First-principles data

## Nb5Ge in Cmmm
r²SCAN results
volume: 17.5 Å³/atom

## P4O6 in #11
r²SCAN+rVV10 results
volume: 14.9 Å³/atom
observed: volume 16.60 Å³/atom (diffraction)

## Cs4SBr2 in I41/amd
r²SCAN+rVV10 results
volume: 45.8 Å³/atom

## Cu3ZnV4O14 in #1
r²SCAN+U results
volume: 13.3 Å³/atom